At the DFT-PBEsol level, ZnAlB4 (space group #71) shows a lowest optical-branch frequency at the BZ center (negative for an imaginary mode) of 116.9 cm-1, an electron-phonon coupling parameter of 0.363 and an electronic mean free path at T = 300 K of 25.21 nm.
According to rigid-ion Morse (force field), ordered Sr0.5Ca0.5Al2O4 (space group #216) has a lowest optical-branch frequency at the BZ center (negative for an imaginary mode) of -125.2 cm-1.
According to hybrid DFT (HSE06), chalcopyrite AgAlSe2 (space group I-42d) (-1% uniaxial strain along [001]) has a lowest optical-branch frequency at the BZ center (negative for an imaginary mode) of 32.67 cm-1.
At the DFT (r2SCAN) level, Mg4RhPd2Au (space group R-3m) (-2% uniaxial strain along [0001]) shows a lowest optical-branch frequency at the BZ center (negative for an imaginary mode) of 78.27 cm-1.
At the DFT (LDA) level, ordered Si0.5Ge0.5 (space group #156) (at 1.5 GPa) shows a lowest optical-branch frequency at the BZ center (negative for an imaginary mode) of 59.39 cm-1.
At the DFT (r2SCAN) level, ordered LaAl0.25Ga0.75 (space group #8) (+2% biaxial strain in the (001) plane) shows a lowest optical-branch frequency at the BZ center (negative for an imaginary mode) of 65.54 cm-1.
According to DFT-PBEsol, MgSeO4 (space group #82) (+1.5% biaxial strain in the (001) plane, other dimensions held) has a lowest optical-branch frequency at the BZ center (negative for an imaginary mode) of 90.34 cm-1, an average high-frequency dielectric constant of 2.168, a long-wavelength refractive index n_∞ averaged over polarisation directions of 1.472 and an optical birefringence (extraordinary minus ordinary) of 0.004.
According to DFT (r2SCAN), Ba2Ag2SeTeBr2 (space group #99) has a lowest optical-branch frequency at the BZ center (negative for an imaginary mode) of 11.53 cm-1.
At the r2SCAN+rVV10 level, TiSnTe4 (space group P3m1) (-0.75% biaxial strain in the (0001) plane) shows a lowest optical-branch frequency at the BZ center (negative for an imaginary mode) of 16.51 cm-1.
At the DFT (LDA) level, ordered Ba0.25Ca0.75O (space group #123) shows a lowest optical-branch frequency at the BZ center (negative for an imaginary mode) of -257.6 cm-1.
According to PET-MAD-S 1.6 (machine-learned potential), Li2ZnGeS4 (space group #121) has a lowest optical-branch frequency at the BZ center (negative for an imaginary mode) of 110.1 cm-1.
At the DFT (r2SCAN) level, rhombohedral Ba2BiTaO6 shows a lowest optical-branch frequency at the BZ center (negative for an imaginary mode) of 25.07 cm-1.
According to DFT (r2SCAN), GaAl2As2Sb (space group #119) (at 6 GPa) (remark: doubtful: the result may have an error that comes from the set-up or the analysis) has a lowest optical-branch frequency at the BZ center (negative for an imaginary mode) of 61.26 cm-1.
At the rVV10 level, InAlSe3 (space group #12) (at 3 GPa) shows a lowest optical-branch frequency at the BZ center (negative for an imaginary mode) of 38.55 cm-1.
At the vdW-DF3-opt1 level, TaS2 (space group #166) shows a lowest optical-branch frequency at the BZ center (negative for an imaginary mode) of 221.2 cm-1.
At the DFT-PBEsol level, CaMgAgEu (space group #216) (remark: not the ground state) shows a lowest optical-branch frequency at the BZ center (negative for an imaginary mode) of 62.87 cm-1.
According to PET-OMat-S+D3(BJ) (machine-learned potential), NaBO2 (space group #36) (+3% uniaxial strain along [010]) (remark: doubtful: it relaxed to a cell whose proportions differ from the given one's by over 8%) has a lowest optical-branch frequency at the BZ center (negative for an imaginary mode) of 21.41 cm-1.
According to DFT (r2SCAN), InAl2NAs2 (space group #8) has a lowest optical-branch frequency at the BZ center (negative for an imaginary mode) of 72.74 cm-1.
At the DFT (r2SCAN) level, SnO2 (space group #12) shows a lowest optical-branch frequency at the BZ center (negative for an imaginary mode) of 93.17 cm-1, an average high-frequency dielectric constant of 3.782 and a long-wavelength refractive index n_∞ averaged over polarisation directions of 1.945. Experiment gives SnO2 (P42/mnm) an electronic permittivity of 4.05 (average over crystal directions) and a refractive index of 2 (at 589 nm).
At the hybrid DFT (HSE06) level, In3AlP3As (space group Pmm2) shows a lowest optical-branch frequency at the BZ center (negative for an imaginary mode) of 59.35 cm-1.
At the DFT-PBEsol level, MgIrNi2C (space group #123) shows a lowest optical-branch frequency at the BZ center (negative for an imaginary mode) of 120.8 cm-1, an ab-plane electron-phonon resistivity at 300 K of 36.20 μΩ cm, an e-ph resistivity at 300 K (I ∥ c) of 33.57 μΩ cm, an electron-phonon coupling parameter of 0.614 and an electronic mean free path at T = 300 K of 5.208 nm.
According to SevenNet-l3i5 (machine-learned potential), Cu3O (space group #162) (at 6 GPa) (remark: doubtful: it relaxed to a cell whose proportions differ from the given one's by over 8%) has a lowest optical-branch frequency at the BZ center (negative for an imaginary mode) of 107.4 cm-1.
According to SevenNet-0 (machine-learned potential), ordered CuIn0.5Ga0.5SeS (space group #42) (-0.75% uniaxial strain along [010]) has a lowest optical-branch frequency at the BZ center (negative for an imaginary mode) of 56.94 cm-1.
At the MACE-MPA-0 (machine-learned potential) level, BaSrHfS4 (space group #11) shows a lowest optical-branch frequency at the BZ center (negative for an imaginary mode) of -60.02 cm-1.
According to hybrid DFT (HSE06), VRu2Zn (space group #123) has a lowest optical-branch frequency at the BZ center (negative for an imaginary mode) of 98.10 cm-1.
At the DFT (r2SCAN) level, chalcopyrite CuInS2 (space group #122) shows a lowest optical-branch frequency at the BZ center (negative for an imaginary mode) of 71.98 cm-1, an average lattice thermal conductivity at 300 K of 9.171 W m-1 K-1, a lattice thermal conductivity perpendicular to the c axis at 300 K of 9.038 W m-1 K-1, a c-axis lattice thermal conductivity at 300 K of 9.436 W m-1 K-1 and an average lattice thermal conductivity of the isotopically pure crystal at 300 K of 9.207 W m-1 K-1. In experiments on it, the thermal conductivity is 0.037 W/(cm K) (chalcopyrite).
According to MACE-MPA-0 (machine-learned potential), ordered Cs0.5Rb0.5LuO2 (space group #187) has a lowest optical-branch frequency at the BZ center (negative for an imaginary mode) of 38.86 cm-1.
At the PET-OMat-S (machine-learned potential) level, ReRh2 (space group Cmcm) shows a lowest optical-branch frequency at the BZ center (negative for an imaginary mode) of 90.03 cm-1.
At the DFT-PBEsol level, MgAg2TiS4 (space group #82) shows a lowest optical-branch frequency at the BZ center (negative for an imaginary mode) of 31.21 cm-1, an average high-frequency dielectric constant of 7.891 and a long-wavelength refractive index n_∞ averaged over polarisation directions of 2.809.
At the hybrid DFT (HSE06) level, Y4NS3 (space group #139) shows a lowest optical-branch frequency at the BZ center (negative for an imaginary mode) of 84.14 cm-1.
According to DFT (r2SCAN), AuGeSb (space group P213) has a lowest optical-branch frequency at the BZ center (negative for an imaginary mode) of 60.32 cm-1.
At the hybrid DFT (HSE06) level, Na3Ag3Sb2 (space group #166) shows a lowest optical-branch frequency at the BZ center (negative for an imaginary mode) of 40.99 cm-1.